Calculated properties

Within HSEsol, SrCaAlGa in F-43m is found to have a density of states N(E) averaged over approximately E<sub>F</sub> ± 0.2 eV of 0.406 states/eV per atom, a mean Fermi speed of 5.673 10⁵ m/s, a shear modulus (VRH average) of 25.18 GPa, an E<sub>Hill</sub> of 61.28 GPa, an elastic stiffness coefficient c<sub>11</sub> of 52.38 GPa and an elastic stiffness coefficient c<sub>12</sub> of 27.90 GPa.
When Pd2Si (P-62m) is measured, the plasma energy is 2.8 eV (Drude fit to optical constants). Within DFT-PBEsol, Pd<sub>2</sub>Si in Fm-3m is found to have a density of states N(E) averaged over approximately E<sub>F</sub> ± 0.2 eV of 0.579 states/eV per atom, a mean Fermi speed of 5.594 10⁵ m/s, an orientationally averaged unscreened plasma frequency of 6.773 eV, a direction-averaged ρλ of 7.985 10⁻¹⁶ Ω m² and a total-energy difference E − E_P-62m of 98.83 meV atom⁻¹.